Formula; Symmetry; Case; Functional; Result; expt.
Ti-Ni-Zn compound Ti₃NiZn₂; P4mm; -; G0W0 from r2SCAN; "excited-electron lifetime at 2 eV from one-shot GW 3.25 fs; G₀W₀ IMFP for 2 eV electrons 0.7 nm; G₀W₀ IMFP for 5 eV electrons 0.4 nm; τ_h at 2 eV (G₀W₀) 5.8 fs; hot-hole inelastic mean free path λ_h at 2 eV from one-shot GW 0.7 nm"; -
Ag-Zn compound Ag₆Zn₇; R3̄m; (011̄8) surface plane; r²SCAN; γ_surf 1.09 J/m²; -
zirconium tin oxide (Zr₃SnO₈); Fmm2; -; an optimally tuned hybrid (PBE-based, with a spin-orbit correction); offset of the lowest direct gap above the band gap, calculated with the optimally tuned hybrid 0.10 eV; -
Ti4Ni2P3; Amm2; -; r²SCAN; "mass per unit volume 5.67 g/cm³; decomposition energy (negative if stable) 15 meV per atom; cohesive energy of the solid 5.36 eV per atom; DOS at the Fermi level 0.55 per eV per atom"; -
Ag₂GeTeSe₂; Cmc2₁; -; HSE06+D3; formation energy -0.16 eV per atom; -
Ca₄Al₂Si₂O₁₁; R3̄c; -; r²SCAN; magnetic moment per atom 0.00 μB/atom; -
magnesium cadmium telluride (Mg₃CdTe₄); P4̄m2; -; HSE; calculated bandgap energy 2.77 eV; Mg3CdTe4 (alloy, F-43m): band gap = 2.8 eV (film)
Zr-Pd-Cd compound Zr₂Pd₃Cd; P4/mmm; -; r²SCAN; "G-modulus 29 GPa; Young's modulus E 82 GPa"; -
Ba3Pt7B2; R-3m; -; GGA-PBEsol; "smallest principal value of the phonon-limited resistivity tensor at 300 K with spin-orbit coupling (SOC) 18.70 μΩ·cm; resistivity anisotropy ρ_max/ρ_min with SOC 2.57; phonon contribution to the resistivity at 77 K (Ziman formula, spin-orbit effects included) 5.72 μΩ·cm; temperature coefficient of the phonon-limited resistivity at 300 K with spin-orbit coupling 0.373 % per K; Drude scattering time τ at 300 K (with SOC) 21.5 fs; PBEsol+SOC intraband plasma frequency 2.69 eV"; -
Ca2CuO3; Immm; -; harmonic phonons in HSE06 (with PBEsol+U's Born charges); "average phonon frequency (HSE06) 301 cm^-1; harmonic ZPVE at the HSE06 level 56.0 meV per atom; phonon ω_min over cell-doubling q (HSE06, < 0 if imaginary) 82 cm^-1; upper limit of the phonon spectrum calculated with HSE06 715 cm^-1; HSE06 rms displacement of O along one axis at 0 K 0.0588 Å; HSE06 mean force constant of O 155 N/m"; -
CrSeCl(001) surface; Pmmn; -; r2SCAN+rVV10; VBM depth below vacuum 6.48 eV; -
yttrium rhenium oxide (Y₅Re₂O₁₂); C2/m; -; r²SCAN; volume 13.1 A^3/atom; -